Simulation summary

DFT-PBE gives P-site Te in ordered SnAs₀.₇₅P₀.₂₅ (Pm3̄m, #221) (substitution level 1/4) an electronic DOS in a window of about ±0.4 eV centered on the Fermi energy of 0.380 states/eV per atom.
revTPSS gives zinc-blende aluminium nitride a V/N of 10.5 Å³ per atom. In experiments on AlN (P63mc), the volume is 10.43 Å³/atom (diffraction).
PBE+D3(BJ) gives TiPBr (Pmmn, #59) (remark: doubtful: the average over energy may be far from the value at the Fermi level itself, and can even change the other way) an electronic DOS in a window of about ±0.4 eV centered on the Fermi energy of 0.263 states/eV per atom.
DFT-PBEsol predicts that AlBSb₂ (P4̄m2, #115) has a unit cell dimension a of 3.982 Å and a unit-cell edge length c of 5.886 Å.
PBE0@PBE gives the (110) surface plane of ordered Ge₀.₅Si₀.₅O₂ (C222₁, #20) (thickness t = 5.0 Å) a conduction band minimum below the vacuum level of 3.03 eV.
DFT (LDA) predicts that neutral interstitial Si in ordered Sn₀.₁₂₅Ge₀.₂₅Si₀.₆₂₅ (R3m, #160) (32-atom simulation cell, with respect to the elemental phases) (remark: doubtful: it includes the strain energy of another functional's geometry) has a defect formation energy of 2.62 eV.
DFT-PBEsol gives the (010) surface plane of Al₃P₂As (Imm2, #44) (thickness t = 5.9 Å) (remark: doubtful: the gap is so narrow that the bands may be crossed or inverted) a calculated lowest direct band-gap energy E_dir of 0.551 eV.
rev-vdW-DF2 gives a neutral Te-on-Se antisite defect (site 1 of 3) in ordered Sb₂S₀.₅Se₁.₅Te (P1, #1) (30-atom simulation cell, with respect to the elemental phases) a defect formation energy of 0.30 eV.
MACE-MPA-0 (machine-learned potential) gives Ta4Nb2CN2 (P1) a V/N of 13.8 Å³ per atom.
DFT-PBEsol gives the (100) surface of Li3PS4 (I-42m) (5.5 Å film) a conduction band minimum below the vacuum level of 3.02 eV.
DFT-PBE predicts that the (110) surface of Ni2Si (Fm-3m) (13.2 Å film) has a specific surface energy of 1.56 J/m².
DFT-PBEsol gives the (100) surface plane of Hf₄CN (Cmmm, #65) (thickness t = 11.3 Å) an electronic DOS in a window of about ±0.2 eV centered on the Fermi energy of 0.655 states/eV per atom.
DFT-PBE predicts that the (112̄0) surface plane of delafossite PdCoO₂ (thickness t = 5.6 Å) has an E_vac − E_F of 4.57 eV. As measured, PdCoO2 (R-3m) has a work function of 7.8 eV (single crystal, (0001) face, scanning tunnelling microscopy).
PET-OMat-S (machine-learned potential) gives a neutral Sn monovacancy (6-fold site) in spinel tritin tetranitride (supercell size: 28 atoms, chemical potential limit: Sn-rich) a defect formation energy of 7.22 eV.
DFT-PBE predicts that the (112̄0) surface plane of BaCd₂SbBi (P3m1, #156) (thickness t = 7.4 Å) has a specific surface energy of 0.37 J/m².
PET-OMat-S (machine-learned potential) gives In₂CTe (R3m, #160) a Hill-averaged shear modulus G_H of 18.67 GPa, an E_VRH of 49.07 GPa, an elastic stiffness coefficient c11 of 97.16 GPa, an elastic stiffness coefficient c12 of 28.29 GPa, an elastic stiffness coefficient c13 of 18.99 GPa and an elastic stiffness coefficient c33 of 74.46 GPa.